First-principles data

* tetragonal LaYGa2O6 (space group P4/mmm, no. 123): MACE-MPA-0 (machine-learned potential) bulk elastic modulus 187 GPa
* Pt: PBE bulk elastic modulus 249 GPa; vs experimental value: bulk modulus = 276 GPa (fcc)
* rhombohedral BiInS3 (space group R3c, no. 161): PBEsol bulk elastic modulus 60 GPa
* tetragonal WAs (space group I41md, no. 109): PBEsol bulk elastic modulus 222 GPa
* rhombohedral Ga2Al2AsSb3 (space group R3m, no. 160): LDA bulk elastic modulus 60 GPa
* rutile-type ZrO2 (space group P42/mnm, no. 136): PBE bulk elastic modulus 196 GPa; vs experimental value: ZrO2 (phase not stated): bulk modulus = 212 GPa
* rocksalt RbF: PBE bulk elastic modulus 25 GPa; vs experimental value: bulk modulus = 27.1 GPa (NaCl structure)
* Mg4ZrSnO8 (space group F-43m): MACE-MPA-0 (machine-learned potential) bulk elastic modulus 136 GPa
* trigonal Ge3S2Se (space group P-3m1, no. 164): PBEsol bulk elastic modulus 70 GPa
* tetragonal Zr4CrC2N3 (space group I4/mmm, no. 139): SevenNet-0 (machine-learned potential) bulk elastic modulus 217 GPa
* fcc Ru: MACE-MPA-0 (machine-learned potential) bulk elastic modulus 322 GPa; vs experimental value: Ru (hcp, P63/mmc): bulk modulus = 319.1 GPa (powder, 300 K, XRD compression curve to 151 GPa)
* Cu3Au-type PdAu3: PBE bulk elastic modulus 146 GPa
* cubic PtCd2 (space group Fm-3m, no. 225): PBE bulk elastic modulus 82 GPa
* orthorhombic Cd4SeTe3 (space group Pmm2, no. 25): Stillinger-Weber (force field) bulk elastic modulus 45 GPa
* CdIn2GeO6 (space group R3): SevenNet-l3i5 (machine-learned potential) bulk elastic modulus 146 GPa
* HgTe (space group F-43m): PBE bulk elastic modulus 35 GPa; vs experimental value: bulk modulus = 42.3 GPa (zincblende)
* cubic SnSi7 (space group P-43m, no. 215): LDA bulk elastic modulus 88 GPa
* monoclinic ScAgI4 (space group P2/m, no. 10): LDA bulk elastic modulus 19 GPa
* trigonal In4GaAlAs6 (space group P3m1, no. 156): PET-MAD-S 1.6 (machine-learned potential) bulk elastic modulus 59 GPa
* trigonal Ag3IBr2 (space group P-3m1, no. 164): r2SCAN bulk elastic modulus 43 GPa
* Ni4Hg3Sn3 (space group P2/m): PET-OMat-S (machine-learned potential) bulk elastic modulus 94 GPa
* cubic Sn3As4 (space group P-43m, no. 215): PBEsol bulk elastic modulus 43 GPa
* Zn2SeTe (space group P3m1): Stillinger-Weber (force field) bulk elastic modulus 78 GPa
* trigonal Mg2GeO4 (space group P-3m1, no. 164): MACE-MPA-0 (machine-learned potential) bulk elastic modulus 108 GPa; vs experimental value: Mg2GeO4 (olivine, Pnma): bulk modulus = 120 GPa (single crystal, 298 K, adiabatic)
* cubic CdPt7 (space group Fm-3m, no. 225): PBEsol bulk elastic modulus 260 GPa
* L12 TiPt3 (space group Pm-3m, no. 221): PBE bulk elastic modulus 236 GPa
* tetragonal NiCuAl2 (space group P4/mmm, no. 123): PET-OMat-S (machine-learned potential) bulk elastic modulus 137 GPa
* monoclinic WTiV2O8 (space group P2/m, no. 10): MACE-MPA-0 (machine-learned potential) bulk elastic modulus 177 GPa
* rocksalt LaSe (space group Fm-3m, no. 225): LDA bulk elastic modulus 84 GPa; vs experimental value: bulk modulus = 74 GPa (powder, synchrotron X-ray diffraction in a diamond anvil cell)
* tetragonal Ga3As2P (space group I-4m2, no. 119): PET-OMAD-S+D3(BJ) (machine-learned potential) bulk elastic modulus 74 GPa
* rhombohedral Mg2HfSiO6 (space group R3, no. 146): SevenNet-0+D3(BJ) (machine-learned potential) bulk elastic modulus 160 GPa
* rhombohedral CsGeCl3 (space group R3m, no. 160), at the lattice parameters of CsGeBr3: PBEsol bulk elastic modulus 5 GPa